Simulation summary

formula & symmetry & case & lab value & theory & remark & result \\
\hline
TaPtSe4 & P2/m & on the lattice of TaPtS4 & - & optB88-vdW & - & D(E) averaged from about 0.2 eV below to about 0.2 eV above EF 0.592 states/eV per atom \\
tetragonal Co6ZnGeC2 & P4/mmm & -0.8% biaxial strain in the (001) plane & - & LDA & - & lattice strain perpendicular to the (001) planes 0.569 % \\
CsCl-type lead monoselenide & - & - & PbSe (Fm-3m): formation enthalpy = -102.9 kJ/mol, or -0.5332 eV/atom (298 K) & LDA & - & E_form -0.33 eV atom⁻¹ \\
triclinic Mg3ZnSi4N8 & P1 & - & - & optB88-vdW & - & me* 0.35 m_0 \\
trigonal In4Se3S & P3m1 & - & - & PET-OMat-S+D3(BJ) (machine-learned potential) & - & E_form -0.51 eV atom⁻¹ \\
tetragonal copper monoxide & P42/mmc & on the lattice of AgO & - & LDA & - & minimum optical phonon frequency ω_min at the Γ point (imaginary modes negative) 135.3 cm-1 \\
c-hafnium(IV) oxide & - & - & HfO2 (monoclinic, P21/c): smallest direct gap = 5.61 eV (powder, 300 K, diffuse reflectance) & GW (G0W0 from PBE) & - & calculated direct band gap 5.174 eV \\
LuAlO3 & C2/m & - & - & PBE & - & me* 0.39 m_0 \\
rhombohedral InGaPSb & R3m & at 3 GPa & - & r2SCAN & - & second-order elastic constant C33 144.3 GPa; second-order elastic constant C44 26.88 GPa; Poisson's ratio νH in the Hill approximation 0.299; longitudinal sound speed in the polycrystalline material 4.720 km s⁻¹; polycrystalline shear wave velocity 2.526 km s⁻¹; ΘD (elastic) 283.5 K \\
tetragonal CuFe7C2 & P4/mmm & -1.5% biaxial strain in the (001) plane & - & LDA & doubtful & density of states at the Fermi level 0.609 states/eV per atom; E(ε) − E(0) 8.532 meV/atom \\
SbFeO2F2 & C2/c & -1% biaxial strain in the (100) plane & - & LDA & doubtful: the k-points may have missed a band edge, or a crossing of bands & harmonic mean of the directional hole effective masses 1.482 m_0 \\
hexagonal actinium mononitride & P63mc & - & - & TPSS & - & atomic volume 25.0 Å³/atom \\